Calculated properties

formula, space group, case, theory, remark, result, observed
NaO, "Immm, No. 71", -2.4% biaxial strain in the (010) plane, GGA-PBE, -, distance from O to its farthest first-shell neighbor 1.540 Å; strain perpendicular to the (010) plane 1.482 %, -
CdHgTe2, "P3m1, No. 156", -, DFT-LDA, -, formation enthalpy -0.20 eV/atom, -
HfMoN2, "P3m1, No. 156", -0.8% biaxial strain in the (0001) plane, GGA-PBEsol, -, theoretical energy band gap 0.00 eV, -
CaMn2Sb2, "P-3m1, No. 164", -2.4% biaxial strain in the (0001) plane, GGA-PBEsol, -, largest local spin magnetic moment μ_spin 3.556 μB; elastic strain energy 6.660 meV per atom; mean in-plane stress σ_∥ (positive = tensile) -1.696 GPa, "unstrained CaMn2Sb2 (P-3m1): ordered moment 3.46 μB (for Mn, neutron diffraction)"
WNbSi4, "I41/amd, No. 141", -, MACE-MPA-0 (machine-learned potential), without LO-TO splitting, highest optical phonon frequency at Γ 402 cm^-1, -
zinc-blende ZnSe, "F-43m, No. 216", -, PBE+D3(BJ), -, average volume per atom 22.6 A^3/atom, volume 22.55 Å³/atom (diffraction)
Mo3ReS4Se4, "Pm, No. 6", -, PBE+D3(BJ), -, average volume per atom 18.4 A^3/atom, -
In2Ga3P4As, "Imm2, No. 44", +1.6% biaxial strain in the (010) plane, GFN1-xTB (tight binding), -, elastic strain energy 4.905 meV per atom; mean in-plane stress σ_∥ (positive = tensile) 2.045 GPa, -